With revPBE, we obtain for cotunnite-type CaH2 (Pnma) a V/N of 12.3 A^3/atom. In experiments on CaH2 (Pnma), the volume is 12.25 Å³/atom (150 K, diffraction).